First-principles data

## In2ZrC (space group P63/mmc)
r2SCAN meta-GGA results
density: 7.345 g/cm³
mean distance to the nearest neighbour: 2.575 Å
lattice constant a: 3.303 Å
lattice constant c: 15.93 Å
mean distance from the Zr site to its 12 nearest neighbours: 3.260 Å

## Al₄BP₅ (space group I-4m2, #119), at the lattice parameters of Ga₄BP₅
GFN1-xTB (tight binding) results
shear modulus (Hill average): 39.48 GPa
Young's modulus (Hill average): 99.16 GPa
elastic constant C11: 126.2 GPa
elastic constant C12: 27.33 GPa
elastic constant C13: 47.00 GPa
elastic constant C33: 114.5 GPa

## Sn₄MgSe₅ (space group I4/m, #87)
r2SCAN meta-GGA results
density: 5.605 g/cm³
mean distance to the nearest neighbour: 2.798 Å
lattice constant a: 9.397 Å
lattice constant c: 5.998 Å
mean distance from the Se site to its 6 nearest neighbours: 2.985 Å

## ordered Ga₀.₂₅Al₀.₇₅P₀.₇₅As₀.₂₅ (space group R3m, #160), at the lattice parameters of GaAl₃P₃Sb
TASK results
hole mass (harmonic mean over directions): 0.322 m_e

## GaAl2B2P5 (space group R3m)
r2SCAN meta-GGA results
formation energy: -0.35 eV per atom

## Zn₆S₂SeTe₃ (space group P3m1, #156)
r2SCAN meta-GGA results
formation energy: -0.69 eV per atom

## Bi₂GdO₄Cl (space group P4/mmm, #123), (001) in-plane biaxial strain of -3%
r2SCAN meta-GGA results
computed band gap: 1.80 eV
observed: unstrained Bi2GdO4Cl (P4/mmm): band gap 2.34 eV (powder, diffuse reflectance)

## Ga₃In₃P₂As₄ (space group P3m1, #156), +2.4% biaxial strain in (11-20), no Poisson relaxation
DFT (PBEsol) results
energy relative to the unstrained cell: 12.29 meV/atom
mean in-plane stress, positive in tension: 3.331 GPa

## PbCoGdSi₂ (space group Aem2, #39), at p = 5 GPa
r2SCAN meta-GGA results
density of states within about 0.2 eV of the Fermi level: 0.370 states/eV per atom
spin polarisation near the Fermi level: -0.20 %
largest spin moment on one atom: 6.789 μB

## Pd₃Ru (space group Pm-3m, #221)
r2SCAN meta-GGA results
lattice constant a: 3.877 Å
density: 11.98 g/cm³
mean distance to the nearest neighbour: 2.741 Å

## Mg2Hf2Pt4SbAs3 (space group C2), -2.4% biaxial strain in the (001) plane, other dimensions held
SevenNet-l3i5 (machine-learned potential) results
energy relative to the unstrained cell: 19.19 meV/atom
mean in-plane stress, positive in tension: -6.756 GPa

## MgCa₃Si₆ (space group Pm, #6)
DFT (PBEsol) results
density of states within about 0.2 eV of the Fermi level: 0.199 states/eV per atom

## V₃Se (space group I-42m, #121), uniaxial [001] strain of +4.5%
DFT-LDA results
density of states within about 0.4 eV of the Fermi level: 0.993 states/eV per atom

## C₆N₄ (space group P-43m, #215)
PET-OMat-S+D3(BJ) (machine-learned potential) results
bulk modulus: 291 GPa

## CrPt5 (space group Pm)
optB86b-vdW results
magnetic moment: 0.00 μB per atom

## ZnLi₂Br₂I₂ (space group P1, #1)
HSE06 hybrid DFT results
bulk modulus: 12 GPa

## FeCoPI, sheet, +2% biaxial strain in its plane
MACE-MPA-0 (machine-learned potential) results
energy relative to the unstrained cell: 4.665 meV/atom
mean in-plane stress, positive in tension: 1.056 N/m

## Y3GaO6 (space group Cmc21)
HSE06+BSE results
reflectance at 589 nm: 11.89 %
refractive index at 589 nm: 2.053

## Ta₂MgBa₃S₉ (space group P-3m1, #164)
MACE-MPA-0 (machine-learned potential) results
volume: 24.0 Å³ per atom

## ZrV₄S₁₀ (space group P-3m1, #164), (0001) in-plane biaxial strain of -3%
DFT-LDA results
computed band gap: 0.00 eV

## Ir₃Ti₂Sc₂ (space group R-3m, #166), uniaxial [1-100] strain of +1.5%
PET-MAD-S 1.6 (machine-learned potential) results
energy relative to the unstrained cell: 2.078 meV/atom
uniaxial stress, positive in tension: 2.390 GPa

## Y2Zn17 (space group R-3m), +2.4% biaxial strain in the (0001) plane, other dimensions held
r2SCAN meta-GGA results
mean distance to the nearest neighbour: 2.621 Å
shortest distance from Zn to its first shell of neighbours: 2.557 Å
longest distance from Zn to its first shell of neighbours: 3.219 Å

## Ba6MgLi (space group I4/mmm)
r²SCAN+SOC results
density of states within about 0.2 eV of the Fermi level: 1.352 states/eV per atom

## Cd₃Ag₂Au₄ (space group C2/m, #12), (010) in-plane biaxial strain of -2.4%
DFT (PBEsol) results
volume: 17.8 Å³ per atom